Simulation summary

| Formula | Space group | Case | Method | Remark | Result | measured |
|---|---|---|---|---|---|---|
| ordered MoSe₁.₂₅Te₀.₇₅ | #6 | - | r²SCAN+D3(BJ)-ATM | doubtful | mean clamped-ion dielectric constant 13.79; directionally averaged long-wavelength refractive index 3.714 | - |
| ordered Sc₀.₂₅Ga₀.₅Al₀.₂₅N | #111 | under 16 GPa | DFT-LDA | - | mean clamped-ion dielectric constant 5.824 | - |
| ordered Sc₀.₅In₀.₅N | #123 | - | GGA-PBE | doubtful | mean clamped-ion dielectric constant 11.94 | - |
| rock-salt MgSe | Fm-3m | - | GGA-PBE | - | mean clamped-ion dielectric constant 6.616 | electronic permittivity 5.95 (rock-salt) |
| wurtzite BeTe | P63mc | -2.25% biaxial strain in the (0001) plane | r²SCAN | - | mean clamped-ion dielectric constant 6.995 | unstrained BeTe (zinc blende, F-43m): electronic permittivity 7 (298 K, infrared reflection) |
| In3AlP4 | R3m | +2% biaxial strain in the (0001) plane, other dimensions held | GGA-PBEsol | doubtful | mean clamped-ion dielectric constant 11.01; directionally averaged long-wavelength refractive index 3.318 | - |
| ordered CuGa₀.₅In₀.₅O₂ | #164 | - | GGA-PBEsol | doubtful | mean clamped-ion dielectric constant 5.723; directionally averaged long-wavelength refractive index 2.392 | - |
| YScGaN₃ | #107 | - | GGA-PBEsol | doubtful | mean clamped-ion dielectric constant 12.35; directionally averaged long-wavelength refractive index 3.514 | - |
| zinc-blende aluminum phosphide | #216 | +1% (111) biaxial strain | GGA-PBE | - | mean clamped-ion dielectric constant 8.160; directionally averaged long-wavelength refractive index 2.857; signed birefringence (nε − nω) -0.018 | unstrained AlP (F-43m): electronic permittivity 7.5 (300 K); unstrained AlP (zincblende, F-43m): refractive index 3 (300 K) |
| ZrGeO4 | P-4m2 | - | GGA-PBEsol | doubtful | mean clamped-ion dielectric constant 6.072; directionally averaged long-wavelength refractive index 2.464 | - |
| BiOBr (bismuth oxide bromide) | #62 | +2.25% (001) biaxial strain | r²SCAN+D4 | - | mean clamped-ion dielectric constant 5.594; directionally averaged long-wavelength refractive index 2.365 | BiOBr (layered BiOBr, P4/nmm): refractive index 2.2 (nanostructure, at 1550 nm, in the basal plane, spectral ellipsometry) |
| ordered AlAs₀.₈₇₅Sb₀.₁₂₅ | #6 | - | GGA-PBEsol | doubtful | mean clamped-ion dielectric constant 9.935; directionally averaged long-wavelength refractive index 3.152 | - |
| 3C-silicon carbide | #216 | - | GGA-PBEsol | - | mean clamped-ion dielectric constant 7.042; directionally averaged long-wavelength refractive index 2.654; signed birefringence (nε − nω) 0.000 | electronic permittivity 6.52 (3C), refractive index 2.6525 (β, at 589 nm); SiC (6-layer polytype, P63mc): size of the birefringence 0.043 (at 589 nm, Thibault's sodium-light value) |
| SnTiSi₂O₈ | #47 | using the SnGeSi₂O₈ cell parameters | GGA-PBE | - | mean clamped-ion dielectric constant 4.771 | - |
| Ca3CdO4 | Cmmm | - | PBE+D3(BJ) | - | mean clamped-ion dielectric constant 4.221; directionally averaged long-wavelength refractive index 2.054 | - |
| Li₃Bi (lithium bismuthide) | #194 | +2.4% strain along the [112̄0] axis, no transverse cell relaxation | GGA-PBEsol | doubtful | mean clamped-ion dielectric constant 10.20 | - |